Computed values

chalcopyrite copper aluminum disulfide (I-42d) / HSE / volume 19 Å³ per atom; vs measured: volume = 18.57 Å³/atom (diffraction)
Hg2Cd2STe3 (Pmmm) / r²SCAN / theoretical density 8.157 g/cc / mean nearest-neighbor separation 2.884 Å / unit-cell parameter a 4.146 Å / b-axis lattice constant 6.053 Å / c 8.444 Å / Cd-site bond length averaged over the 6 nearest neighbours 2.987 Å
Ga7AlSe5S3 (P3m1), +2.25% shear strain between [1-100] and [11-20] / r2SCAN+D3(BJ) / directional harmonic mean hole mass ⟨1/m_h*⟩⁻¹ 0.424 m_0 / strain energy 1.452 meV/atom / shear component of the stress tensor 0.917 GPa
vanadium nitride (VN) (I4/mmm) / r²SCAN / near-Fermi-level density of states (DOS, window half-width ≈ 0.4 eV) 0.842 states/eV per atom